Calculated properties

rev-vdW-DF2 predicts that the molybdenum rhenium sulfide Mo₂ReS₆ in Cm has an atomic volume of 18 Å3/atom. DFT (PBE) gives the thallium tin chloride Tl₂SnCl₆ in Fm3̄m an atomic volume of 30 Å3/atom. In the lab, it shows a volume of 27.53 Å³/atom (diffraction). PET-OMat-S (machine-learned potential) gives ordered Hf₀.₂₅Zr₀.₂₅Ti₀.₅O₂ in P2 an atomic volume of 13 Å3/atom. DFT (PBE) predicts that 1T-NiTe2 in P-3m1 has an atomic volume of 24 Å3/atom. In the lab, NiTe2 (P-3m1) shows a volume of 22.94 Å³/atom (diffraction). DFT (PBEsol) predicts that the hafnium titanium nitride HfTiN in Cmmm has an atomic volume of 14 Å3/atom. r2SCAN meta-GGA predicts that ScGa3C3 in P-6m2 has an atomic volume of 14 Å3/atom. r2SCAN meta-GGA predicts that In2Ga3AlSb3As3 in Cm has an atomic volume of 28 Å3/atom. DFT (PBE) predicts that MgZnSn2O6 in R3 has an atomic volume of 12 Å3/atom. DFT-LDA gives Hg2STe in P3m1 an atomic volume of 29 Å3/atom. DFT (PBEsol) predicts that AsNa₆PSe₈ in P4̄ has an atomic volume of 24 Å3/atom. DFT (PBEsol) gives ordered In₀.₆Al₀.₄As₀.₈P₀.₂ in P1 an atomic volume of 25 Å3/atom. SevenNet-l3i5+D3(BJ) (machine-learned potential) gives zinc-blende SnC in F-43m an atomic volume of 16 Å3/atom. r2SCAN meta-GGA predicts that ordered Sn₀.₅Si₀.₅C in P4̄m2 has an atomic volume of 13 Å3/atom. r2SCAN meta-GGA gives CaH2GeO4 in I-42d an atomic volume of 10 Å3/atom. PBE+D3(BJ) predicts that ordered Hf₀.₇₅Zr₀.₂₅Se₀.₅S₀.₅Te in Cm has an atomic volume of 26 Å3/atom. r2SCAN+rVV10 gives ordered Sn₀.₅Ge₀.₅BrI in P2/m an atomic volume of 35 Å3/atom. PW91 predicts that cubic perovskite CsCdF3 in Pm-3m has an atomic volume of 19 Å3/atom. r2SCAN meta-GGA gives CdHgTe2 in P3m1 an atomic volume of 35 Å3/atom. PET-MAD-S 1.6 (machine-learned potential) predicts that rock-salt PbTe in Fm-3m has an atomic volume of 35 Å3/atom. In the lab, PbTe (Fm-3m) shows a volume of 33.36 Å³/atom (120 K, diffraction). MACE-MPA-0+D3(BJ) (machine-learned potential) gives the lithium gallium selenide LiGaSe₂ in R3m an atomic volume of 23 Å3/atom. In experiments on LiGaSe2 (Pna21), the volume is 22.98 Å³/atom (diffraction). DFT (PBE) gives CuPt-ordered GaP₀.₅As₀.₅ an atomic volume of 22 Å3/atom. PET-OMat-S (machine-learned potential) gives ordered In₀.₅Ga₀.₅Sb₀.₂₅P₀.₇₅ in Cmm2 an atomic volume of 26 Å3/atom. PET-MAD-S 1.6 (machine-learned potential) predicts that ordered Sn₀.₀₆₂₅Ge₀.₀₆₂₅Si₀.₈₇₅ in Amm2 has an atomic volume of 21 Å3/atom. DFT (PBE) predicts that ZnCdBi4O12 in Pm has an atomic volume of 14 Å3/atom.